Simulation summary

[DFT (PBE)] SiO2 [I-4], (110) facet, film thickness 18.8 Å: surface energy = 1.59 J/m2 [experiment: SiO2 (amorphous): mean surface energy = 0.259 J/m² (296 K, heat of solution)]
[PBE0@PBE] MgSn3Ge2Si2N8 [P1]: computed band gap = 2.29 eV
[DFT (r2SCAN)] CrNbO4 [I-4m2], N at the O position (next to 1 Cr and 2 Nb), doped with 25% nitrogen: spin polarisation near the Fermi level = 99.98 %, net spin moment of the cell = 2 μB, largest spin moment on one atom = 2.209 μB
[DFT (PBEsol)] WMo [Cmmm]: density of states within about 0.2 eV of the Fermi level = 0.527 states/eV per atom, mean Fermi velocity = 7.645 10⁵ m/s
[DFT (PBE)] Fe4Co3Pd [Im-3m]: largest spin moment on one atom = 2.677 μB
[DFT (PBE)] CdSnMoO6 [P312], (11-20) surface, 8.0 Å film: electron affinity = 5.63 eV
[DFT (PBEsol)] cubic ZrN, (001) facet, film thickness 15.9 Å: mean distance to the nearest neighbour = 2.234 Å, distance between the film's outermost nuclei = 13.75 Å, shortest distance between two atoms = 2.143 Å
[PBE+D3(BJ)] SnPtS4 [C2/m], 2D sheet, N = 4 layers: cleavage energy = 0.40 J/m2
[DFT (PBEsol)] Na2Zn2O3 [P2_1/c], neutral vacancy on the Zn sublattice, simulation box of 28 atoms: net spin moment of the cell = 1.945 μB, largest spin moment on one atom = 0.226 μB
[DFT (r2SCAN)] Zr2TiN3 [P-3m1]: density of states within about 0.4 eV of the Fermi level = 0.336 states/eV per atom
[PET-OMAD-S (machine-learned potential)] TiTaGe2Si2 [C2]: lowest optical phonon at the zone centre (negative if imaginary) = 132.1 cm⁻¹
[PBE+D3(BJ)] BiSbSeTe2 [C2/m]: volume = 30.8 Å³/atom
[DFT (PBEsol)] TiVO4 [P-421m]: density of states within about 0.4 eV of the Fermi level = 0.395 states/eV per atom, spin polarisation near the Fermi level = 81.31 %, largest spin moment on one atom = 0.925 μB
[DFT (PBEsol)] WMo7N8 [P-6m2]: density of states within about 0.4 eV of the Fermi level = 0.409 states/eV per atom
[DFT (PBE)] NaTl, (110) slab, about 8 Å thick, with cadmium in place of the outermost sodium: mean distance to the nearest neighbour = 3.288 Å, height between the outermost atoms = 6.054 Å, distance from a replaced site to the nearest atom of the rest of the film = 3.225 Å
[DFT (PBE)] 4H-Ge [P6_3/mmc], at a (0001) biaxial strain of -3%: lattice constant a = 3.951 Å, lattice constant c = 13.49 Å [experiment: unstrained Ge (4-layer polytype, P63/mmc): a = 3.99, c = 13.107 Å (powder X-ray diffraction refinement)]
[DFT (PBE)] BP, sheet: mean distance to the nearest neighbour = 1.857 Å, height between the outermost atoms = 0.000 Å, mean distance from P to its 3 nearest neighbours = 1.857 Å
[DFT (PBE)] HfTiSi4 [F222]: density of states within about 0.4 eV of the Fermi level = 0.336 states/eV per atom
[HSE06@PBE] monoclinic InSe, 2D sheet, N = 2 layers: computed smallest direct gap = 2.305 eV [experiment: bulk InSe (layered): smallest direct gap = 1.42 eV (optical)]
[HSE06@PBE] MgCd2C3N6 [C2/m], (010) surface, 15.5 Å film: computed band gap = 3.36 eV
[DFT (PBE)] GeSiO4 [P-42_1m], neutral vacancy on the Si sublattice, 24 atoms per supercell, pure elements as reference (remark: doubtful: it includes the strain energy of another functional's geometry): formation energy = 13.33 eV
[rev-vdW-DF2] Fe2NiSe3 [P2_1/m], 2D sheet, 1 monolayer: density of states within about 0.2 eV of the Fermi level = 0.637 states/eV per atom, largest spin moment on one atom = 0.106 μB
[optB88-vdW] SnGeO4 [P-42_1m], (100) facet, film thickness 9.2 Å: ionization potential = 8.12 eV
[DFT (PBE)] CuAu-type NiPt, (110) facet, film thickness 9.6 Å: density of states within about 0.2 eV of the Fermi level = 1.548 states/eV per atom, spin polarisation near the Fermi level = -59.18 %, largest spin moment on one atom = 0.813 μB